Ti2N2O (space group Cmc21) was studied in PBE0, where its computed band gap equals 3.94 eV.

B31 NiSi was studied in PBEsol, where its unit cell dimension a equals 5.117 Å, its b-axis length equals 3.352 Å, its c-axis lattice parameter equals 5.506 Å, its volumetric mass density equals 6.102 g/cm³ and its average nearest-neighbor distance equals 2.265 Å. Measurements on it find a = 5.178, b = 3.331 Å (orthorhombic Pnma, Pnma setting, powder XRD, on the paper's own axes) and a density of 5.86 g/cm³ (B31 (MnP type)).

CdClHgP (space group Pmm2, #25) was studied in PBEsol+D3 (remark: doubtful), where its harmonic average of the effective mass of holes over crystal directions equals 0.478 m0.

VReSTe3 (space group P3m1) (at 2 GPa) was studied in PBE+D3(BJ), where its average DOS within approximately ±0.2 eV of the Fermi level equals 0.710 states/eV per atom.

Within RPBE, NaSbSTe (space group Pmm2) (at 2 GPa) (remark: doubtful) is found to have an average DOS within approximately ±0.4 eV of the Fermi level of 0.212 states/eV per atom.

AgSe2Y (space group P3m1, #156) was studied in HSE06@PBE, where its computed direct band gap equals 1.988 eV.

Within PBEsol, O8Si3Sn (space group Pmmm, #47) (ε_biax = +2% in the (001) plane) is found to have a computed direct band gap of 2.516 eV.

Within PBE, CsK5S6 (space group Amm2, #38) is found to have a computed band gap of 1.48 eV.

Nb3Ga2 (space group P4/mbm) (on the lattice of Zr3Ga2) was studied in LDA, where its average DOS within approximately ±0.2 eV of the Fermi level equals 0.490 states/eV per atom.

Within PBE, Co4Pd3Ni (space group Amm2) (-3% biaxial strain in the (001) plane) is found to have a magnetization M of 1.09 μB per atom.

trigonal Te (space group P3121) (at 4.5 GPa) was studied in PBE+D3(BJ) (remark: without LO-TO splitting), where its ω_max(Γ) equals 131 1/cm. Experimentally, Te (P3221) at ambient pressure has a highest zone-centre phonon of 141 cm⁻¹ (Raman at room temperature).

Within PET-OMAD-S (machine-learned potential), Al6NbW (space group P4/mmm, #123) is found to have a c11 of 173.0 GPa, a c12 of 178.2 GPa, a c13 of 60.47 GPa, a c33 of 280.4 GPa and a c44 of 89.98 GPa.